DFT results

compound	symmetry	case	theory	remark	result	lab value
LaCuAu2	Cmcm	-	PBEsol	-	formation energy -0.5 eV per atom	-
Rb2MnBr2Cl2	Cmm2	2 + 2 superlattice	r2SCAN	not the ground state	bulk modulus 20 GPa	-
ordered HfTiTe1.5Se1.5	Pm	1 + 1 superlattice	r2SCAN	-	density of states within about 0.4 eV of the Fermi level 0.599 states/eV per atom	-
Sc2BiSb	P3m1	4 + 4 superlattice	r2SCAN	-	volume 27 Å³ per atom	-
YbPt2As2	Fmmm	-	PET-OMat-S (machine-learned potential)	-	highest zone-centre vibration of the computed cell 253.0 cm⁻¹	-
CaAg2	P6/mmm	-	r2SCAN	-	volume 24 Å³ per atom	CaAg2 (Imma): volume 23.05 Å³/atom (diffraction)
LuScNi2Al4	Amm2	1 + 1 superlattice	MS0	-	density of states within about 0.4 eV of the Fermi level 0.421 states/eV per atom	-
Mo4IrRhCo2	P4/nmm	2 + 2 superlattice	r2SCAN	-	density 12.08 g/cm³; mean distance to the nearest neighbour 2.675 Å; lattice constant a 3.783 Å; lattice constant c 15.31 Å; mean distance from Rh to its 12 nearest neighbours 2.684 Å; mean distance from Ir to its 12 nearest neighbours 2.688 Å	-
V2Cr2GaSnC2	P3m1	1 + 1 superlattice	MS-B86bl	doubtful: it includes the strain energy of another functional's geometry	formation energy -0.2 eV per atom	-
VSe2H	-	sheet	HSE06+D3	-	computed smallest direct gap 2.660 eV	-
Sr2Mg2BiSb	I4mm	1 + 1 superlattice	HSE06	-	computed band gap 0.0 eV	-
ordered BaTa0.5Nb0.5O3	P4/mmm	1 + 1 superlattice	r2SCAN	-	density of states within about 0.4 eV of the Fermi level 0.249 states/eV per atom	-
InCrFBrCl	Pmmm	1 + 1 superlattice	BEEF-vdW	-	density of states within about 0.4 eV of the Fermi level 0.175 states/eV per atom; spin polarisation near the Fermi level 99.85 %; largest spin moment on one atom 3.700 μB	-
Y2Co3RuSi2Ge2	Pmm2	1 + 1 superlattice	PBEsol	-	density 7.134 g/cm³; mean distance to the nearest neighbour 2.447 Å; lattice constant a 3.941 Å; lattice constant b 3.957 Å; lattice constant c 9.810 Å; mean distance from Ge to its 5 nearest neighbours 2.379 Å	-
Ba2Sr2SbBiO	I4mm	1 + 1 superlattice	r2SCAN	-	hole mass (harmonic mean over directions) 0.319 m_e	-
CdNiSn2N4	P2221	2 + 2 superlattice	r2SCAN	-	reflectance at 589 nm 23.92 %; refractive index at 589 nm 2.646; extinction coefficient at 589 nm 0.786; refractive index at 193 nm 2.120; extinction coefficient at 193 nm 1.089	-